spin-polarised G0W0 from HSE06 gives CoCl [Fm-3m] (start: HSE06) a separation between the conduction band edge and the lowest unoccupied d level in G₀W₀ starting from HSE06 of 1.56 eV.

HSE gives Pt2ZrF8 [I422] a computed minimum direct band gap of 3.16 eV.

Measurements on NaAuS4O14 (P21/c) find a volume of 14.28 Å³/atom (153 K, diffraction). r²SCAN predicts that NaAuS4O14 [P21/c] has a V/N of 15 Å³/atom.

r²SCAN+U gives Fe2O3 [Cmc21] an energy gain of the lowest magnetic state found (collinear or noncollinear) over the trial's own order of 0.0 meV per magnetic atom, an energy gain of noncollinear order at fixed geometry of 0.0 meV per magnetic atom, a noncollinear stabilization energy relative to the most stable collinear configuration of 0.0 meV per magnetic atom, an E(lowest coplanar or collinear) − E(noncoplanar) of 0.0 meV per magnetic atom, an energy gain of the most stable spin configuration, collinear or otherwise, over ferromagnetic alignment of 334 meV per magnetic atom and a net magnetization after relaxing the spin orientations of 0.00 T.

GGA-PBEsol gives monoclinic Dy2O3 [C2/m] a ΔE(f → empty bands) in the Hubbard-I limit of 5.3 eV.

HSE gives LiNdS2 [Cm] (remark: 4f levels left out) a computed E_gap of 0.9 eV.

r²SCAN gives Ca2RhIrO6 [C2/m] a mass per unit volume of 6.98 g/cc and an E_coh of 5.30 eV atom⁻¹.

GGA-PBE gives Cs7PTe2 [P63/mmc] a V/N of 56 Å³/atom.